Computed values

1. SrPtAlGaSi in #5: rSCAN calculated band gap E_g 0.00 eV
2. γ′-gallium selenide in #166, 2D slab, 1 layer: TASK calculated band gap E_g 3.11 eV; vs measured: GaSe (trilayer, P-6m2): band gap = 2.3 eV (few layers, film, 3 layers, scanning tunnelling spectroscopy)
3. Zn4Se5O3 in #215: PBEsol calculated band gap E_g 0.00 eV
4. ZrPd2Al5, (100) thin film, about 10 Å thick (on the ordered crystal's own axes), with Cd for the outermost Al: HISS calculated band gap E_g 0.00 eV
5. Mg6TeSe5 in #12: HSE06 calculated band gap E_g 2.17 eV
6. SnMoS3Se in #12, 2D slab, 1 layer: r2SCAN+rVV10 calculated band gap E_g 0.00 eV
7. (110) KAs2 surface in #12, 13.7 Å film: PBEsol calculated band gap E_g 0.55 eV
8. (110) Sc4NiCu3 surface in #123, 4.5 Å film: HISS calculated band gap E_g 0.00 eV
9. Bi4SeTe5 in #10: HLE16 calculated band gap E_g 0.91 eV
10. (001) Pd2Au5Ag2 surface in #12, 8.1 Å film: HSE06 calculated band gap E_g 0.00 eV
11. CuB2C8N8 (copper(II) tetracyanoborate) in #12, 2D slab, 1 layer: HSEsol calculated band gap E_g 4.62 eV
12. LiGaO2 (lithium gallate) in #160: HSE06 calculated band gap E_g 2.52 eV; vs measured: LiGaO2 (Pna21): band gap = 5.6 eV (powder, optical band gap)
13. (010) Ba2Cu2HfS5 surface in #12, 5.8 Å film: r²SCAN calculated band gap E_g 0.00 eV
14. SrRh2B2 in #70: r²SCAN calculated band gap E_g 0.00 eV
15. (100) Cd3SSeTe surface in #44, 6.5 Å film: GLLB-SC calculated band gap E_g 2.34 eV
16. PbClI in P3m1: HSE06 calculated band gap E_g 3.44 eV
17. (001) AuO surface in #15, 5.1 Å film: HSE06 calculated band gap E_g 0.77 eV
18. Zr2AuAl2 in P4/mbm, (100) surface, 19.7 Å film: HISS+SOC calculated band gap E_g 0.00 eV
19. ScAuAg, (100) thin film, about 9 Å thick, with Zn for the outermost Ag: HSE06 calculated band gap E_g 0.00 eV
20. Pd2AgGa, (110) thin film, about 8 Å thick, with Cu for the outermost Ag: HSE06 calculated band gap E_g 0.00 eV
21. Zn3PbS4 in Pm-3m: MN15-L calculated band gap E_g 0.00 eV
22. scheelite strontium tungstate: GW (G0W0 from HSE06) calculated band gap E_g 7.12 eV
23. Ti2Ni2Ga in #127: HSE12s calculated band gap E_g 0.00 eV
24. Ta4Pd in Fmmm, (010) surface, 9.0 Å film: HSE06 calculated band gap E_g 0.00 eV
25. Y4RuPt3 in P4/mmm, (110) surface, 9.7 Å film: HSE06 calculated band gap E_g 0.00 eV
26. CdPbS2 in C2/m: SCAN+rVV10 calculated band gap E_g 0.88 eV
27. (110) RuCuAl2 surface in #225, 8.4 Å film: HSE06 calculated band gap E_g 0.00 eV
28. (110) LaScGa2 surface in #225, 10.0 Å film: HSE06 calculated band gap E_g 0.00 eV
29. Y2Se3 (yttrium(III) selenide) in #167, (10-11) surface, 8.8 Å film: HSE06 calculated band gap E_g 2.81 eV
30. MgCd2Se3 in #12: LDA calculated band gap E_g 0.00 eV
31. (100) Cs2RbNbOF5 surface in #107, 9.9 Å film: PBEsol calculated band gap E_g 0.00 eV
32. HfZr4In in P2/m: WC calculated band gap E_g 0.00 eV